Crystal; Space group; Functional; Remark; Result; expt.
B33 PtZr; -; PBE; -; theoretical band gap 0.00 eV; band gap 0 eV (a metal, no gap)
hexagonal SnEu2; P6_3/mmc, #194; r²SCAN+rVV10; the magnetic order is undecided; "largest atomic moment 7.03 μB; magnetisation 1.74 T; size of the spin polarisation at Fermi level 86 %; lead of parallel spins over the best other order 4 meV per magnetic atom"; -
monoclinic FeAg3Cl6; P2_1/c, #14; r²SCAN+rVV10; -; "density 4.79 g/cm³; energy above competing phases 18 meV/atom; cohesive energy 3.08 eV/atom"; -
monoclinic ReVCa2O6; P2_1/c, #14; r²SCAN; -; "density 6.11 g/cm³; energy above competing phases 28 meV/atom; cohesive energy 6.02 eV/atom; states at Fermi level 0.09 per eV per atom"; -
monoclinic Lu3GdS6; P2_1/m, #11; r²SCAN+rVV10; -; volume 21.9 Å³ per atom; volume 22.55 Å³/atom (diffraction)
MoCrCN; R3m; r²SCAN; -; volume 9.6 Å³ per atom; -
tetragonal EuSO4; I-42m, #121; r²SCAN+rVV10; -; volume 13.9 Å³ per atom; -
monoclinic Fe2O5P; C2/c, #15; HSE06; -; "largest atomic moment 3.97 μB; magnetisation 0.00 T; lead of parallel spins over the best other order -61 meV per magnetic atom"; Fe2O5P (Pnma): ordered moment 4.22 μB (for Fe, the larger of two iron sites, at 12.1 K)
tetragonal ordered Sr0.5Ca0.5S; P4/mmm, #123; HSE06; -; theoretical band gap 3.44 eV; -
CaCu5-type Ni5La; -; r²SCAN; -; theoretical band gap 0.00 eV; band gap 0 eV (a metal, no gap)
cubic TaTiRa2O6; Fm-3m, #225; r²SCAN; -; net magnetic moment 0.10 μB per atom; -
monoclinic SiB2O5; C2, #5; PBE; -; volume 23.8 Å³ per atom; -
tetragonal Ni5Te3; I4/mmm, #139; r²SCAN+rVV10; -; volume 17.0 Å³ per atom; -
Fr2MgSnTe4; C2/c; r²SCAN+rVV10; -; formation energy -0.90 eV per atom; -
matlockite-type PbBrF; -; r²SCAN+rVV10; -; bulk modulus 49 GPa; -
tetragonal InTe; I4/mcm, #140; r²SCAN; -; volume 31.5 Å³ per atom; InTe (Fm-3m): volume 29.22 Å³/atom (diffraction)
monoclinic BaMo2P3O12; Cc, #9; r²SCAN+U; -; net magnetic moment 0.00 μB per atom; -
GeAs4Te7; P-3m1; rev-vdW-DF2; -; net magnetic moment 0.00 μB per atom; -
Cu5ScS4; P-42m; DD-r²SCANH with spin-orbit coupling; -; theoretical band gap 1.86 eV; -
rhombohedral YCs3F6; R-3c, #167; HSE06; -; theoretical least direct gap 8.24 eV; -
K4EuMgTe4; I222; PBE; -; net magnetic moment 0.70 μB per atom; -
Ba2GdMoO6; I4/m; r²SCAN; -; formation energy -3.02 eV per atom; -
trigonal SmLi3Sb2; P-3m1, #164; r²SCAN; 4f moments left out; net magnetic moment 0.00 μB per atom; -
tetragonal MnCsO2; I4_1/amd, #141; r²SCAN+U; -; "largest atomic moment 3.35 μB; magnetisation 0.58 T; size of the spin polarisation at Fermi level 100 %; lead of parallel spins over the best other order 100 meV per magnetic atom"; -
tetragonal ZnLiPS4; I-4, #82; HSE06; -; theoretical least direct gap 4.29 eV; -
NaMgSb; P4/nmm; HSEsol; -; theoretical band gap 1.57 eV; -
tetragonal BeIr3Gd2Si4; P-4m2, #115; r²SCAN; -; "shear modulus 89 GPa; Young's modulus 226 GPa"; -
monoclinic SnCsF5; C2/m, #12; r²SCAN; -; bulk modulus 23 GPa; -
tetragonal LuOCl; P4/nmm, #129; G0W0 from r²SCAN; -; "least direct gap by G0W0 from r2SCAN 7.33 eV; excess of the least direct gap over the band gap by G0W0 from r2SCAN 0.17 eV"; -
monoclinic Ni6K3Ge2P4; Cm, #8; r²SCAN; -; "density 4.15 g/cm³; cohesive energy 3.93 eV/atom; states at Fermi level 0.304 per eV per atom"; -
trigonal KI7O18; P3, #143; r²SCAN+rVV10; -; formation energy -0.40 eV per atom; -
MnNi6AlH2; Fm-3m; r²SCAN; -; volume 9.3 Å³ per atom; -